Computed values

δ-gallium monoselenide (P63mc, #186) (+3% shear strain between [1-100] and [11-20]) was studied in GLLB-SC, where its directional harmonic mean hole mass ⟨1/mh*⟩⁻¹ equals 0.323 m₀. In the lab, GaSe (P63mc) shows a hole mass of 1.33 m_e (film, 2 layers, in the basal plane, room-temperature ARPES).

strontium orthovanadate (C2, #5) (+1.6% biaxial strain in the (001) plane) was studied in DFT (PBEsol) (remark: doubtful), where its directional harmonic mean hole mass ⟨1/mh*⟩⁻¹ equals 3.210 m₀.

Na3Ba3As2Bi (P-62m) (at 3 GPa) was studied in DFT (PBEsol), where its directional harmonic mean hole mass ⟨1/mh*⟩⁻¹ equals 0.210 m₀.

AlNi2Hf2As (I-42d, #122) (+2% uniaxial strain along [001], other dimensions held) was studied in DFT (PBEsol), where its directional harmonic mean hole mass ⟨1/mh*⟩⁻¹ equals 0.542 m₀, its strain energy Es equals 4.922 meV per atom and its uniaxial stress (+ tensile, − compressive) equals 4.679 GPa.

Within HSE06+D3(BJ), alpha-elemental nitrogen (Pa-3, #205) (+2.25% shear strain between [001] and [110]) (remark: doubtful) is found to have a directional harmonic mean hole mass ⟨1/mh*⟩⁻¹ of 8.401 m₀.

Within DFT (PBEsol), HP2-silicon(IV) sulfide (remark: doubtful) is found to have a directional harmonic mean hole mass ⟨1/mh*⟩⁻¹ of 1.404 m₀.

CsSrBi (P4/nmm) (at 2 GPa) was studied in HSEsol (remark: doubtful), where its directional harmonic mean hole mass ⟨1/mh*⟩⁻¹ equals 0.881 m₀.

Within mBEEF, SnGeO4 (Cmmm) is found to have a directional harmonic mean hole mass ⟨1/mh*⟩⁻¹ of 1.418 m₀.

Within r2SCAN meta-GGA, HfSiGe2O8 (C2/m, #12) is found to have a directional harmonic mean hole mass ⟨1/mh*⟩⁻¹ of 1.570 m₀, a Hill shear modulus of 145.1 GPa, a modulus of elasticity (Hill average) of 366.1 GPa, a VRH Poisson's ratio of 0.261 and a longitudinal wave speed cL in a polycrystal of 8.075 km/s.

Within r2SCAN meta-GGA, AuTaBr6 (R-3) (remark: doubtful) is found to have a directional harmonic mean hole mass ⟨1/mh*⟩⁻¹ of 0.671 m₀.

C10H8Br2Cl2N2Pd (P-1) (at 2 GPa) was studied in r2SCAN+D3(BJ) (remark: doubtful), where its directional harmonic mean hole mass ⟨1/mh*⟩⁻¹ equals 3.317 m₀.

Within r2SCAN meta-GGA, CdK4As2 (R-3m, #166) (remark: doubtful) is found to have a directional harmonic mean hole mass ⟨1/mh*⟩⁻¹ of 2.033 m₀.

Within HISS+SOC, C30H20OS (P-1, #2) (remark: doubtful) is found to have a directional harmonic mean hole mass ⟨1/mh*⟩⁻¹ of 2.586 m₀.

Within HSE06+D3(BJ), C7H3ClN2O2 (P-1, #2) (at 1.5 GPa) (remark: doubtful) is found to have a directional harmonic mean hole mass ⟨1/mh*⟩⁻¹ of 3.099 m₀.

lanthanum pyrosilicate (C2/m, #12) was studied in r2SCAN meta-GGA (remark: doubtful), where its directional harmonic mean hole mass ⟨1/mh*⟩⁻¹ equals 2.310 m₀.

Within DFT-LDA, silver(I) dicyanamide (Cmcm, #63) (remark: doubtful) is found to have a directional harmonic mean hole mass ⟨1/mh*⟩⁻¹ of 1.035 m₀.

Bi2NaLiTe4 (P2/m, #10) was studied in mTASK (remark: doubtful), where its directional harmonic mean hole mass ⟨1/mh*⟩⁻¹ equals 0.627 m₀.

smithsonite (zinc(II) carbonate) (R-3c, #167) was studied in vdW-DF2, where its directional harmonic mean hole mass ⟨1/mh*⟩⁻¹ equals 1.880 m₀.

ilmenite-type calcium metastannate (-4.5% biaxial strain in the (0001) plane, other dimensions held) was studied in GLLB-SC (remark: doubtful), where its directional harmonic mean hole mass ⟨1/mh*⟩⁻¹ equals 2.951 m₀.

Within SCAN+rVV10, SnGa2I6 (R3, #146) is found to have a directional harmonic mean hole mass ⟨1/mh*⟩⁻¹ of 1.232 m₀.

Within optB88-vdW, tin monocarbide (P63mc, #186) (+0.8% uniaxial strain along [11-20]) is found to have a directional harmonic mean hole mass ⟨1/mh*⟩⁻¹ of 0.256 m₀, a strain energy Es of 0.718 meV per atom and a uniaxial stress (+ tensile, − compressive) of 1.726 GPa.

tin(IV) oxide (Fd-3m, #227) (+1.5% shear strain between [110] and [001]) was studied in DFT (PBEsol) (remark: doubtful), where its directional harmonic mean hole mass ⟨1/mh*⟩⁻¹ equals 3.407 m₀.

Within DFT (PBEsol), HgRb2Cs2Sb2 (R-3m, #166) (+2% biaxial strain in the (0001) plane) is found to have a directional harmonic mean hole mass ⟨1/mh*⟩⁻¹ of 1.124 m₀, a strain energy Es of 2.647 meV per atom and a mean in-plane normal stress in the tension-positive convention of 0.416 GPa.

elemental sulfur (C2/c, #15) was studied in TM, where its directional harmonic mean hole mass ⟨1/mh*⟩⁻¹ equals 0.641 m₀.